CrCuO$_2$ (space group No. 166), P = 10 GPa by DFT (PBEsol) -> lattice constant a 2.890 Å, lattice constant c 16.86 Å, density 6.029 g/cm³, mean distance to the nearest neighbour 1.842 Å, mean distance from the Cu site to its 2 nearest neighbours 1.808 Å [experimental value: CrCuO2 (R-3m) at ambient pressure: a = 2.975, c = 17.103 Å (polycrystal, XRD)]